First-principles data

Ruddlesden-Popper TiSr2O4 (I4/mmm, #139) by TM → average volume per atom 14 Å³/atom [observed: volume = 13.58 Å³/atom (diffraction)]
orthorhombic HfS2 (Pca21, #29) by MACE-MPA-0+D3(BJ) (machine-learned potential) → average volume per atom 19 Å³/atom
monoclinic NiPdGe2 (P21/m, #11), at 12 gigapascals by BEEF-vdW → average volume per atom 14 Å³/atom
orthorhombic Zn2ZrHf5O2 (Amm2, #38), at 16 gigapascals by PBEsol → average volume per atom 15 Å³/atom
W2N3 (P63/mmc), +1.2% uniaxial strain along [0001] by rVV10 → average volume per atom 12 Å³/atom
TaNbC2 (P-3m1), at 12 GPa by r2SCAN → average volume per atom 13 Å³/atom
rhombohedral Ge3Sn2S2Te3 (R3m, #160) by PBEsol → average volume per atom 25 Å³/atom
monoclinic C18H8N4O2 (C2/m, #12), at 4 gigapascals by rVV10 → average volume per atom 8 Å³/atom [observed: C18H8N4O2 (C2/m) at ambient pressure: volume = 10.04 Å³/atom (296 K, diffraction)]
cubic V2RbCsN4 (F-43m, #216) by HSE06 → average volume per atom 18 Å³/atom
tetragonal Co2Nb2SiGe (P-4m2, #115), -1.2% uniaxial deformation along [001] by HSE06 → average volume per atom 15 Å³/atom
orthorhombic N (Immm, #71) by vdW-DF-cx → average volume per atom 21 Å³/atom
orthorhombic Ga2AlZnBa (Imm2, #44) by PET-OMAD-S (machine-learned potential) → average volume per atom 21 Å³/atom
tetragonal AlInCaSe4 (I-4, #82), ε_biax = +2% in the (100) plane by PBEsol → average volume per atom 28 Å³/atom
K4MgAsP (R3m) by r2SCAN → average volume per atom 38 Å³/atom
Ti2AlC MAX phase (P63/mmc), -2% uniaxial strain along [1-100] by HSE06 → average volume per atom 14 Å³/atom
RhNiCu3Al5 (P4mm), -1% biaxial strain in the (100) plane by SevenNet-0 (machine-learned potential) → average volume per atom 13 Å³/atom
Nb4GaS8 (F-43m), at 4 GPa by r2SCAN → average volume per atom 19 Å³/atom [observed: Nb4GaS8 (F-43m) at ambient pressure: volume = 19.15 Å³/atom (50 K, diffraction)]
BiN2F5 (Immm), +3% biaxial strain in the (100) plane by rev-vdW-DF2 → average volume per atom 19 Å³/atom
Na2ZnSnSSe3 (Cm) by MS0 → average volume per atom 25 Å³/atom
orthorhombic Sc4SbS2 (Cmcm, #63), ε_biax = -1.5% in the (001) plane by PET-OMAD-S (machine-learned potential) → average volume per atom 19 Å³/atom
trigonal Al2TiLa3O9 (P-3m1, #164) by PBEsol → average volume per atom 11 Å³/atom
trigonal Mo4Cr2Ta3 (P-3m1, #164), +0.75% uniaxial deformation along [1-100] by PBEsol → average volume per atom 15 Å³/atom
trigonal MoWNbTe6 (P3m1, #156) by rVV10 → average volume per atom 27 Å³/atom
cubic InN (F-43m, #216) by PBEsol → average volume per atom 16 Å³/atom [observed: InN (P63mc): volume = 15.39 Å³/atom (diffraction)]